Computed values

K4RuIrO6 (space group C2) | SevenNet-l3i5 (machine-learned potential) | volume 14.7 Å³ per atom
Ru2Ni2CuAl5 (space group P2/m), uniaxial strain ε = -1.2% along [001] | DFT-PBEsol | volume 12.5 Å³ per atom
Cs2Ge2Cl3Br3 (space group Cm), -1.2% biaxial strain in the (001) plane | DFT (LDA) | volume 29.0 Å³ per atom
HfZrNi6 (space group P-6m2), uniaxial strain ε = +3% along [11-20] | PET-OMat-S (machine-learned potential) | volume 13.1 Å³ per atom
GeSiO4 (space group C2) | DFT-PBEsol | volume 15.6 Å³ per atom
dipotassium peroxide (space group P-62m) | LAK | volume 17.9 Å³ per atom [measured: KO (Cmce): volume = 19.10 Å³/atom (diffraction)]
Al2NP (space group R3m), -1.5% (0001) biaxial strain | PET-MAD-S 1.6 (machine-learned potential) | volume 14.6 Å³ per atom
CrVO4-type PVO4, AFM, alternating (001) planes | DFT-PBEsol | volume 10.5 Å³ per atom [measured: PVO4 (Cmcm): volume = 10.65 Å³/atom (diffraction)]